Simulation summary

According to r2SCAN+D3(BJ), Ga₇InSe₅S₃ (space group P3m1) (1.5 GPa) has a mean atomic volume of 23 Å³/atom.
According to SevenNet-0 (machine-learned potential), SnSr₆O₈ (space group Fm3̄m) has a mean atomic volume of 18 Å³/atom.
According to HSE06 hybrid DFT, IrMo₄Ti₅ (space group P4/mmm) has a mean atomic volume of 15 Å³/atom.
At the r2SCAN meta-GGA level, Y₂SbTe (space group P4/mmm) shows a mean atomic volume of 30 Å³/atom.
When unstrained MnCuO2 (C2/m) is measured, the volume is 11.38 Å³/atom (diffraction). At the DFT (PBEsol) level, MnCuO₂ (space group P1̄) (under uniaxial strain of +0.5% in the [100] direction) shows a mean atomic volume of 11 Å³/atom.
According to rev-vdW-DF2, InAl3P3Sb (space group Pmm2) has a mean atomic volume of 24 Å³/atom.
At the MACE-MPA-0 (machine-learned potential) level, BaSrAg2P2 (space group P-3m1) shows a mean atomic volume of 25 Å³/atom.
According to rVV10, SbCl₃ (space group P3̄1m) has a mean atomic volume of 29 Å³/atom.